Computed values

* TlScO$_2$ (space group #166): HSE06 computed bandgap energy 1.46 eV
* ThSi2-type YSi$_2$: r2SCAN+rVV10 atomic volume 19.0 Å^3/atom [lab value: YSi2 (P6/mmm): volume 17.53 Å³/atom (diffraction)]
* HgCl (space group #139): G0W0@r2SCAN (with r2SCAN's spin-orbit coupling added) computed lowest direct G₀W₀ quasiparticle gap including SOC 4.57 eV, computed E$_g$,dir − E$_g$ (G0W0+SOC) 0.58 eV
* Ti$_3$N$_2$H$_2$ (space group #166): anisotropic Eliashberg theory in PBEsol superconducting transition temperature from anisotropic Eliashberg theory 0.5 K
* Li$_4$HgP$_2$ (space group #166): r2SCAN, of the electrons alone, at long wavelengths optical anisotropy Δn 0.904, refractive index 2.496
* SnBr$_2$ (space group #62): r2SCAN+rVV10 average electron effective mass 0.68 m0
* Sr$_3$In (space group #225): r²SCAN atomic volume 40.0 Å^3/atom
* BiScO$_4$ (space group #13): r²SCAN net spin moment 0.00 μB per atom